First-principles data

Q: What does PET-MAD-S 1.6 (machine-learned potential) give for Nb<sub>6</sub>CN<sub>2</sub> (space group P312, no. 149) (remark: without LO-TO splitting)?
A: The highest-frequency Γ mode without LO–TO splitting is 578 cm⁻¹.

Q: What does PET-OMat-S (machine-learned potential) give for CrTiS4 (space group Cmmm) (remark: without LO-TO splitting)?
A: The highest-frequency Γ mode without LO–TO splitting is 373 cm⁻¹.

Task: estimate the PET-OMat-S (machine-learned potential) result for CdZnTe<sub>2</sub> (space group R3m, no. 160) (remark: without LO-TO splitting).
Answer: highest-frequency Γ mode without LO–TO splitting 164 cm⁻¹

Q: What does WC give for 2H-CuGaO<sub>2</sub> (space group P6<sub>3</sub>/mmc, no. 194) (-1% biaxial strain in the (0001) plane) (remark: without LO-TO splitting)?
A: The highest-frequency Γ mode without LO–TO splitting is 759 cm⁻¹.
In the lab, unstrained CuGaO2 (rhombohedral delafossite, R-3m) shows a highest zone-centre phonon of 729 cm⁻¹ (Raman spectroscopy).

Task: estimate the PBE+D3(BJ) result for TaAs<sub>2</sub> (space group I4/mmm, no. 139) (remark: without LO-TO splitting).
Answer: highest-frequency Γ mode without LO–TO splitting 226 cm⁻¹
In the lab, TaAs2 (C2/m) shows a highest zone-centre phonon of 286 cm⁻¹ (by Raman scattering, on a single crystal).

Task: estimate the PBEsol result for PdP<sub>2</sub> (space group C2/c, no. 15) (+1.5% biaxial strain in the (001) plane, other dimensions held) (remark: without LO-TO splitting).
Answer: highest-frequency Γ mode without LO–TO splitting 440 cm⁻¹

Task: estimate the PBEsol result for Ag3Sn (space group Pm-3m) (on the lattice of Pt3Sn) (remark: without LO-TO splitting).
Answer: highest-frequency Γ mode without LO–TO splitting 202 cm⁻¹

Task: estimate the r2SCAN+D3(BJ) result for TiO<sub>2</sub> (space group P6<sub>2</sub>22, no. 180) (remark: without LO-TO splitting).
Answer: highest-frequency Γ mode without LO–TO splitting 996 cm⁻¹
In experiments on TiO2 (rutile, P42/mnm), the highest zone-centre phonon is 826 cm⁻¹ (Raman).

Task: estimate the LDA+SOC result for 2H-WTe<sub>2</sub> (remark: without LO-TO splitting).
Answer: highest-frequency Γ mode without LO–TO splitting 247 cm⁻¹

Q: What does rev-vdW-DF2 give for InPO<sub>3</sub> (space group R3m, no. 160) (remark: without LO-TO splitting)?
A: The highest-frequency Γ mode without LO–TO splitting is 983 cm⁻¹.

Q: What does PBEsol give for In<sub>2</sub>PAs (space group P3m1, no. 156) (remark: without LO-TO splitting)?
A: The highest-frequency Γ mode without LO–TO splitting is 318 cm⁻¹.

Q: What does PET-MAD-S 1.6+D3(BJ) (machine-learned potential) give for KNaGeF<sub>6</sub> (space group F-43m, no. 216) (-1.5% biaxial strain in the (001) plane) (remark: without LO-TO splitting)?
A: The highest-frequency Γ mode without LO–TO splitting is 640 cm⁻¹.

Task: estimate the PET-OMat-S (machine-learned potential) result for CoPtFe (space group I4mm, no. 107) (remark: without LO-TO splitting).
Answer: highest-frequency Γ mode without LO–TO splitting 244 cm⁻¹

Task: estimate the PBE result for a sheet of MoTe2 (remark: without LO-TO splitting).
Answer: highest-frequency Γ mode without LO–TO splitting 278 cm⁻¹

Q: What does SevenNet-l3i5 (machine-learned potential) give for RuNiAl<sub>2</sub> (space group P4/mmm, no. 123) (remark: without LO-TO splitting)?
A: The highest-frequency Γ mode without LO–TO splitting is 318 cm⁻¹.

Task: estimate the TPSS result for cubic Mg<sub>2</sub>Sn (remark: without LO-TO splitting).
Answer: highest-frequency Γ mode without LO–TO splitting 216 cm⁻¹
As measured, Mg2Sn (Fm-3m) has a highest zone-centre phonon of 221 cm⁻¹ (antifluorite, ceramic, 300 K, Raman spectroscopy).

Q: What does PET-OMAD-S+D3(BJ) (machine-learned potential) give for In2GaAs3 (space group Imm2) (on the lattice of In2GaP3) (remark: without LO-TO splitting)?
A: The highest-frequency Γ mode without LO–TO splitting is 307 cm⁻¹.

Task: estimate the rev-vdW-DF2 result for C (space group R-3m, no. 166) (+2% biaxial strain in the (0001) plane) (remark: without LO-TO splitting).
Answer: highest-frequency Γ mode without LO–TO splitting 1464 cm⁻¹
Experiment gives unstrained C (diamond, Fd-3m) a highest zone-centre phonon of 1332 cm⁻¹ (single crystal, T2g, Raman).

Task: estimate the PBE result for alpha-Ta<sub>2</sub>C (space group P-3m1, no. 164) (+2% biaxial strain in the (0001) plane, other dimensions held) (remark: without LO-TO splitting).
Answer: highest-frequency Γ mode without LO–TO splitting 612 cm⁻¹

Q: What does Tersoff (force field) give for Ge3Si (space group P-4m2) (+0.75% uniaxial strain along [100]) (remark: without LO-TO splitting)?
A: The highest-frequency Γ mode without LO–TO splitting is 433 cm⁻¹.

Q: What does SevenNet-l3i5 (machine-learned potential) give for HfWNi<sub>2</sub> (space group Pmmm, no. 47) (remark: doubtful: it relaxed to a cell whose proportions differ from the given one's by over 8%; without LO-TO splitting)?
A: The highest-frequency Γ mode without LO–TO splitting is 210 cm⁻¹.

Q: What does AM05 give for zinc-blende MnSe (space group F-43m, no. 216) (remark: not the ground state; without LO-TO splitting)?
A: The highest-frequency Γ mode without LO–TO splitting is 204 cm⁻¹.

Q: What does PBEsol give for YIn<sub>2</sub>AlN<sub>4</sub> (space group Pm, no. 6) (remark: without LO-TO splitting)?
A: The highest-frequency Γ mode without LO–TO splitting is 680 cm⁻¹.

Q: What does LDA give for Ga<sub>3</sub>AlAs<sub>4</sub> (space group P-4m2, no. 115) (remark: without LO-TO splitting)?
A: The highest-frequency Γ mode without LO–TO splitting is 385 cm⁻¹.